Benchmark for CaSnO3 (Pnma)

Lattice thermal conductivity at 300 K: calculated: Boltzmann equation in r2SCAN 6.86 W/(m K); Boltzmann equation in the hybrid HSE06, by the Boltzmann equation in HSE06 6.67 W/(m K); Boltzmann equation in the hybrid HSE06 6.67 W/(m K); r2SCAN 6.8 W/(m K) | measured: 0.03 W/(cm K), or 3 W/(m K) (thermal conductivity, ceramic, 337.4 K, sample density 5.08 g/cm3, water absorption 0.57%, longitudinal heat flow); 0.0327 W/(cm K), or 3.27 W/(m K) (thermal conductivity, 318.7 K, specimen density 5.08 g/cm3, 0.57% water absorption); 0.0302 W/(cm K), or 3.02 W/(m K) (thermal conductivity, 317.9 K, specimen density 5.08 g/cm3, 0.57% water absorption, second run); 0.0333 W/(cm K), or 3.33 W/(m K) (thermal conductivity, ceramic, 338.6 K, sample density 5.08 g/cm3, water absorption 0.57%, longitudinal heat flow)
Shear modulus: calculated: r2SCAN0 97.4 GPa; r2SCAN+U 89 GPa; HSEsol 93.3 GPa; LDA 85.8 GPa; r2SCAN+D4 90 GPa; LAK 87.3 GPa; HSE06 90.3 GPa; RPBE 73.9 GPa; PBE0 90.6 GPa; PBEsol 81.5 GPa; r2SCAN 89 GPa; MS2 81.9 GPa; PBE 77.3 GPa; vdW-DF3-opt2 80.7 GPa | measured: 88 GPa (powder, ultrasonic interferometry)
Bulk modulus: calculated: r2SCAN 166 GPa; PET-MAD, Reuss's bound at 300 K, on a structure that the potential relaxed and DFT didn't 153 GPa; AM05 153 GPa; PET-OMAD, Reuss's bound at 300 K, on a structure that the potential relaxed and DFT didn't 145 GPa; LDA 171 GPa; HSEsol 177 GPa; PBE 143 GPa; PBEsol 156 GPa; PBE0 168 GPa; optB88-vdW 150 GPa; r2SCAN+D4 169 GPa; PET-OMat, Reuss's bound at 300 K, on a structure that the potential relaxed and DFT didn't 134 GPa; HSE06 167 GPa; r2SCAN, Reuss's bound at 300 K 159 GPa | measured: 167.2 GPa (powder, ultrasonic interferometry); 163 GPa (high-pressure diffraction); 166 GPa (powder, ultrasonic interferometry); 162.6 GPa (single crystal, single-crystal X-ray diffraction under pressure)
Static dielectric constant: calculated: r2SCAN+D3(BJ) 15.69; r2SCAN 16.3; r2SCANh 15.6; PBEsol 18.64 | measured: 14 (perovskite, ceramic, 293 K, at 1 MHz)
Volume: calculated: r2SCAN 12.37 Å³/atom; PBEsol 12.35 Å³/atom; B3LYP 12.65 Å³/atom; revPBE+D3 12.55 Å³/atom; PBE 12.8 Å³/atom; HSEsol 12.04 Å³/atom; r2SCAN+D4 12.29 Å³/atom; revPBE 13.08 Å³/atom; LDA 11.97 Å³/atom; HSE06 12.33 Å³/atom; RPBE 13.18 Å³/atom; rVV10 12.89 Å³/atom; r2SCAN0 12.12 Å³/atom; SevenNet-l3i5+D3(BJ) (machine-learned potential) 12.59 Å³/atom | measured: 12.42 Å³/atom (diffraction)
Transverse speed of sound: calculated: r2SCAN 4 km/s | measured: 4.02 km/s (orthorhombic, polycrystal); 3.87 km/s (perovskite structure, polycrystal)
Longitudinal speed of sound: calculated: r2SCAN 7.17 km/s | measured: 6.97 km/s (orthorhombic, polycrystal)
Density: calculated: r2SCANh 5.6 g/cm³; r2SCAN 5.55 g/cm³; r2SCAN+rVV10 5.6 g/cm³; PBE 5.351 g/cm³; LDA 5.7 g/cm³; HSE06 5.57 g/cm³; r2SCAN+U 5.55 g/cm³ | measured: 5.572 g/cm³ (perovskite type, X-ray cell volume)
Band gap: calculated: LDA 2.56 eV; r2SCAN+rVV10 3.31 eV; GW (G0W0 from r2SCAN) 4.78 eV; PBEsol 2.59 eV; r2SCANh 4.18 eV; revPBE 2.24 eV; PBE 2.35 eV; N12 2.69 eV; r2SCAN 3.25 eV; PBE0 4.97 eV; r2SCAN+D3 3.34 eV; HSE06 4.19 eV; HISS 5.19 eV; G0W0 from r2SCAN 4.88 eV | measured: 4.4 eV (orthorhombic perovskite)